Simulation summary

Task: estimate the DFT-LDA result for MnRhCl6 (C2) (spins parallel).
Answer: volume 20.1 Å3/atom

Task: estimate the DFT (PBEsol) result for Ti3B2O (C2/c, no. 15).
Answer: density of states N(E) averaged over approximately EF ± 0.4 eV 0.280 states/eV per atom, isotropic shear modulus μ (Hill approximation) 130.7 GPa, Young's modulus E in the Hill approximation 324.5 GPa, largest normal-mode wavenumber at the simulation cell's Brillouin-zone center 654.7 cm^-1, energy relative to the C2/m ordering -18.09 meV/atom and ν (Hill average) 0.242

Task: estimate the optB86b-vdW result for β-Ni4Mo.
Answer: density of states N(E) averaged over approximately EF ± 0.2 eV 1.044 states/eV per atom

Task: estimate the r2SCAN meta-GGA result for VSr2S4 (I4/mmm, no. 139).
Answer: net magnetic moment μ 0.14 μ_B/atom

Q: What does r2SCAN meta-GGA give for W2ZnLa2Ba2O12 (R-3, no. 148)?
A: The effective mass of electrons is 2.31 m0.

Q: What does DFT (PBEsol) give for BiTiSr2Se6 (R-3, no. 148)?
A: The calculated band gap is 0.00 eV.

Task: estimate the HSE06 hybrid DFT result for GaK2H5 (P4/mmm, no. 123).
Answer: calculated smallest direct gap 2.510 eV, isotropic shear modulus μ (Hill approximation) 14.29 GPa, Young's modulus E in the Hill approximation 34.85 GPa, c11 42.60 GPa, c12 1.56 GPa and c13 11.06 GPa

Task: estimate the r2SCAN meta-GGA result for Nb3Si2 (P4/mbm) (at 10 GPa).
Answer: a-axis lattice constant 6.637 Å, unit-cell edge length c 3.440 Å, theoretical density 7.341 g/cm3, mean nearest-neighbour (NN) spacing 2.496 Å, shortest Nb–neighbor distance in the first coordination shell 2.553 Å and maximum first-shell bond length around niobium 2.643 Å

Q: What does DFT-LDA give for CO2 (carbon dioxide) (Pbcn, no. 60) (under an applied pressure of 1.5 GPa)?
A: The effective mass of electrons is 0.84 m0.

Task: estimate the DFT (PBEsol) result for BaTiRuO6 (P-31m) (at 1.5 GPa).
Answer: volume 14.2 Å3/atom

Q: What does PET-OMat-S (machine-learned potential) give for Cd3Hg2Se3Te2 (R3m, no. 160)?
A: The formation energy per atom is -0.39 eV atom⁻¹.

Q: What does r2SCAN meta-GGA give for Zr4PSe5 (C2/m, no. 12)?
A: The volume is 23.2 Å3/atom.

Task: estimate the mTASK result for ZnMoO3 (R3c).
Answer: density of states N(E) averaged over approximately EF ± 0.2 eV 0.491 states/eV per atom

Q: What does WC give for GdTe2 (gadolinium ditelluride) (P4/nmm, no. 129) (under uniaxial strain of +2% in the [001] direction)?
A: The spin polarisation in the vicinity of the Fermi level is -79.61 % and the maximum site-projected spin moment is 6.878 μB.

Q: What does HSEsol give for Rh3Ta (I4/mmm, no. 139)?
A: The volume is 14.0 Å3/atom.
In the lab, Rh3Ta (Pm-3m) shows a volume of 14.38 Å³/atom (diffraction).

Q: What does DFT (PBEsol) give for Zn3Se2Te (P31m, no. 157)?
A: The effective mass of electrons is 0.09 m0.

Task: estimate the HSE06 hybrid DFT result for NbRh2 (Fd-3m) (on the lattice of NbCo2).
Answer: ν (Hill average) 0.352, speed of sound (longitudinal, polycrystalline) 8.269 km/s, transverse sound velocity vt of the polycrystalline aggregate 3.950 km/s and elastic-constant Debye temperature TD 573.4 K

Task: estimate the PET-OMat-S (machine-learned potential) result for GaNbO4 (gallium niobate) (Cmmm, no. 65).
Answer: volume 11.4 Å3/atom
When GaNbO4 (C2) is measured, the volume is 12.59 Å³/atom (diffraction).

Q: What does DFT (PBEsol) give for MnLiC2O6 (R-3, no. 148)?
A: The formation energy per atom is -1.62 eV atom⁻¹.

Q: What does v2-sregTM give for ThSi2-type YSi2 (I41/amd)?
A: The density of states N(E) averaged over approximately EF ± 0.2 eV is 0.396 states/eV per atom.

Task: estimate the PET-MAD-S 1.6 (machine-learned potential) result for Al5Ga3N7P (P3m1, no. 156).
Answer: isotropic shear modulus μ (Hill approximation) 92.26 GPa, Young's modulus E in the Hill approximation 234.6 GPa, c11 294.3 GPa, c12 114.5 GPa, c13 92.75 GPa and c33 350.6 GPa

Q: What does rSCAN give for NiAs-type cobalt arsenide (remark: doubtful: it includes the strain energy of another functional's geometry)?
A: The formation energy per atom is -0.20 eV atom⁻¹.
When CoAs (Pnma) is measured, the formation enthalpy is -0.21 eV/atom (298.15 K).

Task: estimate the DFT (PBEsol) result for BiYO2Se (Cmcm, no. 63) (-1.2% isotropic strain within the (100) plane).
Answer: harmonic mean of the directional hole effective masses 0.579 m0, E(ε) − E(0) 2.731 meV/atom and mean biaxial stress (tension positive) -2.115 GPa

Q: What does HSE06 hybrid DFT give for Co6AgAl2 (Fmmm) (remark: doubtful: it relaxed to a cell whose proportions differ from the given one's by over 8%)?
A: The formation energy per atom is -0.19 eV atom⁻¹.